In experiments on unstrained Y2Si2O7 (P21/m), the volume is 12.79 Å³/atom (diffraction). When y-YPS (+2% uniaxial strain along [100]) is calculated with PET-OMat-S (machine-learned potential), the mean atomic volume is 13.3 Å³/atom.

When Zn4HfSiO8 in I-4 is calculated with PBEsol, the mean atomic volume is 12.4 Å³/atom.